1. SnZnSSe, sheet, on the lattice of SnCdSSe: PET-MAD-S 1.6 (machine-learned potential) (remark: doubtful: it relaxed to a cell whose proportions differ from the given one's by over 8%) lowest optical phonon at the zone centre (negative if imaginary) 78.56 cm⁻¹
2. hexagonal Mg2Ni, -1.2% equibiaxial strain in (11-20): LDA theoretical band gap 0.00 eV
3. quartz (silicon dioxide) in P3_121: LDA (remark: doubtful: it includes the strain energy of another functional's geometry) energy relative to the P41212 structure -25.87 meV/atom
4. trigonal AgAuCuSn in P3m1, -1% equibiaxial strain in (0001): PET-OMAD-S (machine-learned potential) energy relative to the unstrained cell 1.619 meV/atom, mean in-plane stress, positive in tension -1.322 GPa
5. orthorhombic Fe6Co5Ni in Cmmm: PBEsol density of states within about 0.4 eV of the Fermi level 0.947 states/eV per atom, spin polarisation near the Fermi level -66.05 %, largest spin moment on one atom 2.705 μB
6. orthorhombic CsAuSe in Cmcm, +2.4% strain applied along the [100] axis: PBE longest distance from Se to its first shell of neighbours 2.452 Å, mean transverse strain -0.205 %
7. cubic K2WO4 (dipotassium tungstate) in Fd-3m: PET-OMat-S (machine-learned potential) volume 18.7 Å³/atom; vs experiment: K2WO4 (C2/m): volume = 18.36 Å³/atom (diffraction)
8. trigonal GeSi7C8 in P3m1: GFN1-xTB (tight binding) transverse speed of sound in a polycrystal 6.302 km/s, elastic Debye temperature 923.1 K